At the PBE level, ordered YSc1.5In0.5N3 (C2/m) shows a formation enthalpy of -1.4 eV per atom. At the SevenNet-l3i5 (machine-learned potential) level, Zr2BiKO6 (Amm2) (remark: without LO-TO splitting) shows a highest phonon wavenumber at q = 0 (without LO–TO splitting) of 722 cm^-1. At the HSE06@PBE level, SrInAs (P3m1) shows a calculated E_g of 0.6 eV. At the PET-OMat-S (machine-learned potential) level, PbSi6C7 (I-4m2) (remark: without LO-TO splitting) shows a highest phonon wavenumber at q = 0 (without LO–TO splitting) of 869 cm^-1. According to GW (G0W0 from PBE), MoSeTe (P-3m1) has a calculated E_g of 0.8 eV. According to PW91, rock-salt KCl (Fm-3m) (at 4 GPa) (remark: without LO-TO splitting) has a highest phonon wavenumber at q = 0 (without LO–TO splitting) of 184 cm^-1. In the lab, KCl (Fm-3m) at ambient pressure shows a highest zone-centre phonon of 145.4 cm⁻¹. According to PBE0@PBE, a 2D form of GaS (+3% biaxial strain in its plane) has a calculated lowest direct bandgap of 3.377 eV. According to PBE, InAuS2 (P3m1) has a formation enthalpy of -0.2 eV per atom. According to SevenNet-0 (machine-learned potential), BiScPb2O6 (P4/mmm) has an average volume per atom of 15 Å3/atom. According to LAK, ordered Si0.5Ge0.4Sn0.1 (R3m) (at 2 GPa) has an average volume per atom of 23 Å3/atom. At the PBE+D2 level, rock-salt CaS (Fm-3m) (+6.75% shear strain between [110] and [001]) shows a calculated E_g of 2.2 eV. Measurements on unstrained CaS (Fm-3m) find a band gap of 4.4 eV. At the PBE level, NiCo2RuSi8 (Cm) shows a formation enthalpy of -0.4 eV per atom.